Computed values

HSE06 predicts that Al₃B₄P₅As₂ (space group Imm2) (-0.75% biaxial strain parallel to (010)) has a calculated energy band gap of 0.35 eV. HSE06 predicts that epsilon-indium sulfide has a calculated energy band gap of 1.48 eV. Experiment gives In2S3 (beta, tetragonal, I41/amd) a band gap of 2.0 eV (single crystal, optical absorption). HSE06+D3(BJ) gives ZrSe2 (space group R-3m) a calculated energy band gap of 0.96 eV. Measurements on ZrSe2 (1T, P-3m1) find a band gap of 1.2 eV. HSE06 predicts that Cu₂MoSe₄ (space group I4̄2m) (+2.4% shear deformation between [100] and [001]) has a calculated energy band gap of 1.55 eV.